Computed values

Sc₈P₄SeS₃ (Fmm2) was studied in DFT (r2SCAN), where its ΔHf equals -2.0 eV/atom. Within DFT-PBEsol, HfW₂TiO₈ (Immm) is found to have a ΔHf of -2.6 eV/atom. MoWB (P4/mbm) was studied in r²SCAN+SOC (remark: doubtful: it includes the strain energy of another functional's geometry), where its ΔHf equals -0.3 eV/atom. Within r²SCAN+rVV10, RbSb (P2₁2₁2₁) is found to have a ΔHf of -0.6 eV/atom. When it is measured, the formation enthalpy is -100 kJ/mol (298.15 K, National Bureau of Standards selected value).